Simulation summary

Task: estimate the DFT (r2SCAN) result for an In substitutional on Zn (In_Zn) in yttrium ruthenium zinc carbide YRu₂Zn₂C in P4/mmm, #123 (doped with 12.5% indium).
Answer: lattice constant a 4.083 Å, lattice constant c 5.492 Å, mean distance from the doped site to its 5 nearest neighbours 2.615 Å and change in volume per atom 2.017 %

Q: What does DFT (r2SCAN) give for a Pb substitutional on Ru (Pb_Ru) in CsCl-type TiRu (doped with 6.25% lead)?
A: The lattice constant a is 3.089 Å, the mean distance from the doped site to its 8 nearest neighbours is 2.780 Å and the change in volume per atom is 2.219 %.

Q: What does DFT (r2SCAN) give for Zn substituting for In in HfPdAgIn in F-43m (1 in 8)?
A: The lattice constant a is 6.602 Å, the mean distance from the doped site to its 8 nearest neighbours is 2.776 Å and the change in volume per atom is -1.048 %.

Task: estimate the DFT (r2SCAN) result for the Hf-Zn-Al compound Hf₂ZnAl₃ in R-3m, #166.
Answer: lattice constant a 5.252 Å, lattice constant c 12.60 Å, density 8.331 g/cm³, mean distance to the nearest neighbour 2.739 Å and mean distance from Hf to its 16 nearest neighbours 3.092 Å

Q: What does DFT (r2SCAN) give for a Si substitutional on Al (Si_Al) (site 2 of 3) in In₄Al₃P₃As₄ in Cm, #8 (1 of 9 replaced)?
A: The lattice constant a is 7.155 Å, the lattice constant b is 4.135 Å, the lattice constant c is 23.65 Å, the mean distance from the doped site to its 4 nearest neighbours is 2.391 Å and the change in volume per atom is 0.049 %.

Task: estimate the r2SCAN+D3(BJ) result for S substituting for Se (site 2 of 3) in Ta2PdSe6 in C2/m (1 in 18).
Answer: lattice constant a 12.53 Å, lattice constant b 3.374 Å, lattice constant c 10.43 Å, mean distance from the doped site to its 3 nearest neighbours 2.428 Å and change in volume per atom -0.766 %

Q: What does DFT (r2SCAN) give for ordered Sn₀.₁Si₀.₄Ge₀.₅ in R3m, #160?
A: The lattice constant a is 3.998 Å and the lattice constant c is 49.12 Å.

Task: estimate the DFT (r2SCAN) result for Y substituting for In (site 1 of 2) in In2GaAl5N8 in Cm (1 in 4).
Answer: lattice constant a 11.88 Å, lattice constant b 3.216 Å, lattice constant c 11.29 Å, mean distance from the doped site to its 4 nearest neighbours 2.182 Å and change in volume per atom 1.097 %

Task: estimate the DFT (r2SCAN) result for In₆NPSb₄ in Pmm2, #25.
Answer: lattice constant a 4.365 Å, lattice constant b 13.24 Å and lattice constant c 6.117 Å

Q: What does DFT (r2SCAN) give for a Zn substitutional on Al (Zn_Al) in Ni-Cu-Al compound NiCu₅Al₂ in Fddd, #70 (1 of 8 replaced)?
A: The lattice constant a is 7.132 Å, the lattice constant b is 7.136 Å, the lattice constant c is 14.89 Å, the mean distance from the doped site to its 12 nearest neighbours is 2.561 Å and the change in volume per atom is -0.060 %.

Q: What does DFT (r2SCAN) give for Zr substituting for Hf in Hf6NO in P-31c (8.33% Zr)?
A: The lattice constant a is 5.570 Å, the lattice constant c is 10.31 Å, the mean distance from the doped site to its 2 nearest neighbours is 2.268 Å and the change in volume per atom is 0.434 %.

Q: What does DFT-PBEsol give for Ta3TiC3Si in Cm?
A: The lattice constant a is 9.959 Å, the lattice constant b is 3.047 Å and the lattice constant c is 6.954 Å.

Task: estimate the DFT-PBEsol result for a Pt substitutional on Rh (Pt_Rh) (site 2 of 3) in Mg-Fe-Rh compound Mg₄FeRh₅ in P4/mmm, #123 (doped with 10% platinum).
Answer: lattice constant a 3.058 Å, lattice constant c 15.35 Å, mean distance from the doped site to its 14 nearest neighbours 2.821 Å and change in volume per atom 0.500 %

Q: What does DFT-PBEsol give for a Mo substitutional on Fe (Mo_Fe) in Fe-Ir compound FeIr₃ in Pm-3m, #221 (doped with 25% molybdenum)?
A: The lattice constant a is 3.798 Å and the mean distance from the doped site to its 12 nearest neighbours is 2.695 Å.

Q: What does DFT (r2SCAN) give for a Co substitutional on Ga (Co_Ga) in rock-salt gallium mononitride (doped with 12.5% cobalt)?
A: The lattice constant a is 4.188 Å, the mean distance from the doped site to its 6 nearest neighbours is 2.068 Å and the change in volume per atom is -2.064 %.

Task: estimate the DFT (r2SCAN) result for the hafnium aluminum carbide HfAlC₂ in P4/mmm, #123.
Answer: lattice constant a 3.200 Å and lattice constant c 4.462 Å

Q: What does DFT (r2SCAN) give for Pd substituting for Pt in Pt2Cu2Al in R-3m (1 in 14)?
A: The lattice constant a is 2.726 Å, the lattice constant c is 32.10 Å, the mean distance from the doped site to its 12 nearest neighbours is 2.747 Å and the change in volume per atom is -0.110 %.

Task: estimate the DFT (r2SCAN) result for an Ag substitutional on Pt (Ag_Pt) (site 2 of 4) in Ti-Pt-Pd compound Ti₂Pt₉Pd in P4/mmm, #123 (1 of 18 replaced).
Answer: lattice constant a 3.919 Å, lattice constant c 11.87 Å, mean distance from the doped site to its 12 nearest neighbours 2.812 Å and change in volume per atom 0.608 %

Task: estimate the DFT (r2SCAN) result for a Bi substitutional on Sb (Bi_Sb) in Hf₂GeSb in R3m, #160 (1 of 13 replaced).
Answer: lattice constant a 3.907 Å, lattice constant c 20.08 Å, mean distance from the doped site to its 6 nearest neighbours 2.979 Å and change in volume per atom 0.258 %

Task: estimate the DFT (r2SCAN) result for a Mn substitutional on Fe (Mn_Fe) in Fe-Ni-W compound FeNi₂W in P4/mmm, #123 (doped with 12.5% manganese).
Answer: lattice constant a 3.501 Å, lattice constant c 3.758 Å, mean distance from the doped site to its 12 nearest neighbours 2.541 Å and change in volume per atom 0.128 %

Task: estimate the DFT (r2SCAN) result for SnGe₄Si₉ in R3m, #160.
Answer: lattice constant a 3.942 Å and lattice constant c 67.89 Å

Task: estimate the DFT-PBEsol result for chalcopyrite cadmium tin diphosphide in I-42d, #122.
Answer: lattice constant a 5.887 Å and lattice constant c 11.57 Å
Experiment gives it a = 5.9, c = 11.513 Å (X-ray diffraction).

Q: What does DFT (r2SCAN) give for a C substitutional on O (C_O) in La₆Sn₂NO in Fm-3m, #225 (1 of 4 replaced)?
A: The lattice constant a is 10.21 Å, the mean distance from the doped site to its 6 nearest neighbours is 2.554 Å and the change in volume per atom is 1.310 %.

Q: What does DFT (r2SCAN) give for an In substitutional on Zn (In_Zn) (8-fold site) in Ca-Zn-Sn compound Ca₄Zn₃Sn in R-3m, #166 (1 of 12 replaced)?
A: The lattice constant a is 5.246 Å, the lattice constant c is 25.90 Å, the mean distance from the doped site to its 8 nearest neighbours is 3.257 Å and the change in volume per atom is 1.060 %.

Q: What does rVV10 give for AgCrO₃F in C2/m, #12?
A: The lattice constant a is 9.264 Å, the lattice constant b is 7.706 Å and the lattice constant c is 4.904 Å.

Q: What does DFT (r2SCAN) give for a substitutional Pd dopant (Pd_Ge) (site 1 of 2) in germanium (Ge) in P4₃2₁2, #96 (1 of 48 replaced)?
A: The lattice constant a is 5.954 Å, the lattice constant c is 7.083 Å, the mean distance from the doped site to its 4 nearest neighbours is 2.453 Å and the change in volume per atom is 0.091 %.

Q: What does DFT-PBEsol give for the Cr-Fe compound Cr₂Fe in Fmmm, #69?
A: The lattice constant a is 2.850 Å, the lattice constant b is 3.896 Å, the lattice constant c is 11.87 Å, the density is 8.054 g/cm³, the mean distance to the nearest neighbour is 2.414 Å and the mean distance from Cr to its 8 nearest neighbours is 2.426 Å.

Q: What does DFT (r2SCAN) give for a N substitutional on O (N_O) (site 3 of 4) in strontium lanthanum titanium oxide SrLaTi₂O₆ in Pmn2₁, #31 (1 of 24 replaced)?
A: The lattice constant a is 7.794 Å, the lattice constant b is 5.555 Å, the lattice constant c is 5.567 Å, the mean distance from the doped site to its 2 nearest neighbours is 1.919 Å and the change in volume per atom is -0.076 %.

Q: What does r2SCAN+D3(BJ) give for WMo2S6 in Cm?
A: The lattice constant a is 5.494 Å, the lattice constant b is 9.516 Å and the lattice constant c is 6.425 Å.

Q: What does DFT (r2SCAN) give for Li substituting for Cu (site 1 of 2) in BaCu3O4 in Cmmm (8.33% Li)?
A: The lattice constant a is 5.490 Å, the lattice constant b is 10.98 Å, the lattice constant c is 3.948 Å, the mean distance from the doped site to its 4 nearest neighbours is 1.992 Å and the change in volume per atom is -0.400 %.

Task: estimate the DFT (r2SCAN) result for a Sb substitutional on As (Sb_As) (site 2 of 2) in In₈N₃As₅ in I-4m2, #119 (1 of 10 replaced).
Answer: lattice constant a 8.113 Å, lattice constant c 11.38 Å, mean distance from the doped site to its 4 nearest neighbours 2.707 Å and change in volume per atom 1.614 %

Q: What does DFT (r2SCAN) give for Ag substituting for Ni (next to 3 Ge, 3 Ni, 1 Pt and 3 Si) in Pt3Ni5Ge3Si5 in Cm (1 in 10)?
A: The lattice constant a is 10.71 Å, the lattice constant b is 7.053 Å, the lattice constant c is 7.997 Å, the mean distance from the doped site to its 10 nearest neighbours is 2.659 Å and the change in volume per atom is 2.502 %.